formula, symmetry, system, method, remark, result, experiment
ordered In0.75Ga0.25As0.75Sb0.25, R3m, -, r2SCAN meta-GGA, doubtful: the gap is so narrow that the bands may be crossed or inverted, calculated minimum direct energy gap 0.035 eV, -
SiSe2, I-42d, -, r2SCAN meta-GGA, -, atomic volume 26 A^3/atom, SiSe2 (Ibam): volume 28.28 Å³/atom (diffraction)
α-quartz GeO2, P3121, +1.6% uniaxial strain along [1-100], DFT (PBEsol), without LO-TO splitting, highest-frequency Γ mode without LO–TO splitting 904 cm⁻¹, unstrained GeO2 (P3121): highest zone-centre phonon 960 cm⁻¹ (Raman)
Y2AgSi, Fm-3m, -, r2SCAN meta-GGA, -, theoretical density 5.758 g cm⁻³; average nearest-neighbor distance ⟨dNN⟩ 3.086 angstrom; lattice constant a 7.126 angstrom; Y-site bond length averaged over the 8 nearest neighbours 3.086 angstrom, -
Lu2AsTe, R-3m, -, r2SCAN+SOC, -, electronic DOS in a window of about ±0.2 eV centered on the Fermi energy 0.343 states/eV per atom; ⟨vF⟩ 6.547 10⁵ m/s, -
Au2AgCu, P4/mmm, -, r2SCAN-L, -, E_form -0.1 eV/atom, -
ordered In0.5Ga0.5As0.25Sb0.75, Pm, -, DFT-LDA, -, atomic volume 29 A^3/atom, -
Cs2RbBi3Te2SSe3, P1, -, DFT (PBEsol), doubtful, static dielectric constant 33, -
Sc2HfRh2, P-3m1, -, r2SCAN meta-GGA, -, theoretical density 8.006 g cm⁻³; average nearest-neighbor distance ⟨dNN⟩ 2.748 angstrom; lattice constant a 4.456 angstrom; c-axis length 5.719 angstrom; Rh-site bond length averaged over the 11 nearest neighbours 2.876 angstrom, -
CsAcS2, R-3m, -, r2SCAN meta-GGA, -, static dielectric constant 11, -
CaZn4S5, I-4m2, with the lattice vectors of CaZn4Se5, HSE06 hybrid DFT, -, calculated minimum direct energy gap 2.719 eV, -
ordered Ca0.25Sr0.75S, P4/mmm, -, DFT (PBEsol), without LO-TO splitting, highest-frequency Γ mode without LO–TO splitting 278 cm⁻¹, -
Ta2MnVPt4, Cmmm, -, r2SCAN meta-GGA, -, electronic DOS in a window of about ±0.2 eV centered on the Fermi energy 0.667 states/eV per atom; electron spin polarization in an energy window around EF -14.47 %; largest on-site spin moment 3.508 μ_B, -
MgAg2GeS4, I-4, -, PET-MAD-S 1.6 (machine-learned potential), -, frequency of the lowest Γ-point optical mode (negative values denote imaginary frequencies) 33.25 cm⁻¹; isotropic average of the lattice thermal conductivity tensor at room temperature 0.708 W/m-K; 300 K lattice thermal conductivity (LTC) transverse to the c axis 0.743 W/m-K; κph ∥ c at room temperature 0.640 W/m-K; direction-averaged lattice contribution to the thermal conductivity at room temperature with every element isotopically pure 0.712 W/m-K, -
BeHg2ZnTe4, R3m, -, r2SCAN meta-GGA, -, atomic volume 30 A^3/atom, -
Hf2Ti2O, P-3m1, with the lattice vectors of Hf2Zr2O, r2SCAN meta-GGA, -, electronic DOS in a window of about ±0.2 eV centered on the Fermi energy 0.867 states/eV per atom, -